| Crystal | Symmetry | System | Theory | Remark | Result | experimental value |
|---|---|---|---|---|---|---|
| alpha-manganese(II) sulfide | - | - | revPBE+D3 | D3 may have made this false; in its own antiferromagnetic order | magnetic moment per atom 0.00 μB per atom | - |
| LiBa4Ga5Se12 | P-421c | - | HSE06 hybrid DFT | - | computed bandgap 2.86 eV | - |
| Ta4AlC3 | P63/mmc | - | HSE06+D3 | - | volume per atom 12.2 Å3/atom | volume = 12.64 Å³/atom (293 K, diffraction) |
| L12 YPt3 | Pm-3m | - | rVV10 | - | formation energy -1.00 eV/atom | formation enthalpy = -347.6 kJ/mol (direct synthesis calorimetry) |
| layered perovskite Sr2RuO4 | I4/mmm | - | PBE+D3 | - | shear modulus (isotropic average) 64.9 GPa; E (polycrystalline average) 169 GPa; aggregate Poisson's ratio 0.304; C11 243 GPa; C12 140 GPa; C13 72.1 GPa | shear modulus = 66.8 GPa (a Voigt average, at room temperature, from the elastic constants, on a single crystal), C11 = 232 GPa (single crystal, 300 K, resonant ultrasound spectroscopy), C12 = 106 GPa (single crystal, 300 K, resonant ultrasound spectroscopy), C13 = 85 GPa (tetragonal layered perovskite, single crystal, 4 K, resonant ultrasound spectroscopy) |
| magnesia (MgO) | - | geometry optimized with r2SCAN | r2SCAN with independent particles and HSE06's gap, at 589 nm | - | refractive index (RI) 1.70; double refraction 0.000 | refractive index = 1.7 (at 2200 nm, 298 K) |
| triclinic CuWO4 | P-1 | - | DFT (PBEsol) | - | shear modulus (isotropic average) 52.0 GPa; E (polycrystalline average) 134 GPa; aggregate Poisson's ratio 0.286; C11 172 GPa; C12 107 GPa; C13 100 GPa | - |
| CsCl-type cesium iodide | - | - | r2SCAN-L | - | computed smallest direct band-gap energy E_g,dir 4.43 eV | band gap = 6.2 eV |
| rutile-type manganese difluoride | - | - | r2SCAN+U, with HSE06's ε∞ | - | static k value 7.3 | - |
| orthorhombic germanium(IV) sulfide | Fdd2 | - | HSE06+D3 | - | computed smallest direct band-gap energy E_g,dir 3.63 eV | - |
| chromium(III) oxychloride (CrOCl) | Pmmn | - | r2SCAN+U+rVV10 | - | volume per atom 15.8 Å3/atom | - |
| Rb2AgVS4 | Fddd | - | vdW-DF3-opt2 | - | formation energy -1.02 eV/atom | - |
| lithium strontium aluminum fluoride (LiSAF) | - | - | r2SCANh | - | C33 107 GPa; C44 46.5 GPa; C66 33.2 GPa | - |
| InSb2S4Cl | C2/m | geometry from r2SCAN plus rVV10 nonlocal correlation | G0W0@PBE | - | computed smallest direct band-gap energy E_g,dir 2.26 eV | band gap = 1.8 eV (UV-vis diffuse reflectance) |
| CeCu2Si2 | I4/mmm | - | BEEF-vdW | - | cell parameter a 4.101 angstrom; unit cell dimension c 9.954 angstrom | a = 4.094, c = 9.93 Å (ThCr2Si2 type, 298 K) |
| Na2In2GeS6 | Cc | - | DFT (PBEsol) | - | computed smallest direct band-gap energy E_g,dir 2.27 eV | band gap = 3.17 eV (powder, 298 K, UV-vis diffuse reflectance) |
| ETO (EuTiO3) | Pm-3m | - | PBE0 | - | computed bandgap 1.32 eV | - |
| rock-salt thulium monotelluride | Fm-3m | 4f electrons not frozen in the core | RPBE | - | formation energy -1.51 eV/atom | - |
| CeVO4 | I41/amd | - | DFT-LDA | - | shear modulus (isotropic average) 45.1 GPa; E (polycrystalline average) 122 GPa; aggregate Poisson's ratio 0.352; C11 246 GPa; C12 45.8 GPa; C13 88.4 GPa | - |
| B1 sodium iodide | - | - | vdW-DF3-opt2 | - | bulk modulus 18 GPa | bulk modulus = 15.1 GPa (rocksalt, 293 K) |
| zinc monoarsenide (ZnAs) | Pbca | geometry optimized with r2SCAN | LC-ωPBE | - | computed smallest direct band-gap energy E_g,dir 5.51 eV | - |
| AuGa2 | Fm-3m | - | optB86b-vdW | - | C33 86.7 GPa; C44 22.3 GPa; C66 22.3 GPa | - |
| Ag5SbS4 | Cmc21 | - | r2SCAN+D3 | - | cell parameter a 7.772 angstrom; lattice parameter b 12.308 angstrom; unit cell dimension c 8.564 angstrom | a = 7.873, b = 12.467, c = 8.583 Å (diffraction, on the paper's own axes) |
| Mg7Si4O14(OH)2 | C2 | - | HSE06+D3 | - | cell parameter a 10.101 angstrom; lattice parameter b 11.498 angstrom; unit cell dimension c 5.621 angstrom; β 126.45 deg | - |